Calculated properties

DFT (r2SCAN) run on Fe3Al2Si3 [P-1] finished: formation enthalpy = -0.29 eV atom⁻¹
hybrid DFT (HSE06) run on CuMg2InS4 [Pmn21] finished: calculated smallest direct gap = 2.46 eV
DFT (r2SCAN) run on Zr-Cu compound Zr2Cu [No. 139], (105) surface finished: surface energy σ = 1.87 J/m^2
r²SCAN+rVV10 run on scandium hafnium nitride (ScHf2N3) [No. 164], (10-11) surface finished: surface energy σ = 2.52 J/m^2
r²SCAN+rVV10 run on tantalum telluride (Ta2Te3) [No. 12] finished: formation enthalpy = -0.42 eV atom⁻¹
r²SCAN+rVV10 run on ScSbS3 [P21/m] finished: density = 3.76 g/cm^3, energy relative to competing phases = 48 meV atom⁻¹, atomisation energy per atom = 4.47 eV atom⁻¹
r²SCAN+rVV10 run on Ba-Pd-Sn compound Ba2Pd2Sn [No. 71] finished: density = 7.31 g/cm^3, energy relative to competing phases = 53 meV atom⁻¹, atomisation energy per atom = 4.08 eV atom⁻¹, total density of states (TDOS) at EF = 0.54 per eV per atom
hybrid DFT (HSE06) run on magnesium mercury telluride (MgHg2Te3) [No. 9] finished: calculated energy gap = 0.99 eV
DFT (r2SCAN) run on Cu2HgSiS4 [Pmn21] finished: clamped-ion permittivity ε∞ computed with the r2SCAN functional = 8.06
DFT (r2SCAN) run on Fe7Co [R-3m], (10-11) surface finished: surface energy σ = 2.69 J/m^2
DFT-PBEsol run on holmium cobalt germanide (HoCo2Ge2) [No. 139] finished: electrical resistivity at 300 K = 17.4 μΩ cm
DFT (r2SCAN) run on Co3Ni5 [P2/m] finished: cell volume per atom = 10.6 Å^3/atom
anisotropic Eliashberg theory in PBEsol run on ThSi2-type YSi2 [I41/amd] finished: superconducting transition temperature from anisotropic Eliashberg theory = 4.1 K
hybrid DFT (HSE06) run on GaAl2Te3 [C2/m] finished: calculated smallest direct gap = 2.28 eV, density = 4.09 g/cm^3, energy relative to competing phases = -1 meV atom⁻¹
DFT (r2SCAN) run on Y-Zr-Rh compound Y4ZrRh5 [No. 123] finished: cell volume per atom = 19.5 Å^3/atom
hybrid DFT (HSE06) run on lithium niobium sulfide (Li3NbS4) [No. 215] finished: calculated smallest direct gap = 4.07 eV, calculated SOC-corrected band gap = 3.79 eV
r²SCAN, of the electrons alone, at long wavelengths run on SrGeO3 [No. 2] finished: n_max − n_min = 0.034, refractive index = 1.733
PBE0 run on zirconium oxide (ZrO2) [No. 137] finished: cell volume per atom = 11.2 Å^3/atom; vs experiment: volume 11.13 Å³/atom (diffraction)
r²SCAN+U run on Ni2GaSbO6 [No. 146] finished: density = 6.52 g/cm^3, energy relative to competing phases = 34 meV atom⁻¹
DFT (r2SCAN) run on Pr-Cd compound Pr2Cd5 [No. 72] finished: density = 7.77 g/cm^3, energy relative to competing phases = 43 meV atom⁻¹, total density of states (TDOS) at EF = 0.38 per eV per atom
r²SCAN+U run on silver manganese vanadium oxide (Ag2MnV2O7) [No. 113] finished: calculated smallest direct gap = 2.32 eV
AMSET without the carriers' screening of phonons (r²SCAN's bands fitted to HSE06's, with spin-orbit coupling) run on Li2MgGeO4 [No. 31] finished: μp at 900 K from AMSET = 0.0 cm²/(V s), maximum p-type power factor at 900 K from AMSET = 1.3 μW/(cm K²), thermoelectric power from AMSET for 10¹⁹ holes/cm³ at 900 K = 675 μV K⁻¹, peak p-type ZT at 900 K with an assumed lattice thermal conductivity = 0.12, hole drift mobility along the second-best axis at T = 900 K from AMSET = 0.0 cm²/(V s), polar optical phonon scattering rate of holes in the pure crystal at 900 K = 1200.7 per ps
r²SCAN with independent particles and PBE0's gap, where absorption reaches 1 per μm run on CaLu2O4 [Cmcm], gap: own, wavelength: 589, thickness: 500 (remark: by direct transitions alone, 0.54 eV above the indirect gap) finished: absorption onset (α = 1 μm⁻¹) = 6.07 eV
Meep, on r²SCAN+rVV10 run on YGeTe4 [No. 36] finished: 248 nm extinction ratio as a wire-grid polarizer = 32.4 dB, wire grid polarizer transmission (248 nm) = 46 %
DFT (r2SCAN) run on Mo2CoB2 [Immm], (013) surface, no spin finished: surface energy σ = 3.42 J/m^2
DFT (r2SCAN) run on Y2MgSe4 spinel finished: density = 4.37 g/cm^3, energy relative to competing phases = 2 meV atom⁻¹, atomisation energy per atom = 4.85 eV atom⁻¹
DFT (r2SCAN) run on Co-In compound CoIn3 [No. 136] finished: compression modulus = 83 GPa
r²SCAN+rVV10 run on spinel Lu2CdSe4 finished: calculated energy gap = 1.05 eV
r²SCAN, from the optical spectrum run on FeSn2 [I4/mcm] finished: Drude plasma energy ħω_p = 2.81 eV
DFT (r2SCAN) run on ordered Mg0.75Zn0.25O [No. 8] finished: compression modulus = 130 GPa
HSE06+D3 run on Hf3O3N2 [Cmcm] finished: cell volume per atom = 13.7 Å^3/atom
DFT-PBEsol run on Hg4TeSe2S [I-42m], temperature: 300 finished: PBEsol-BTE ratio of four-phonon to total scattering for heat-transporting modes at T = 300 K = 51.7 %, Λ50 (PBEsol phonon BTE, 300 K) = 25.9 nm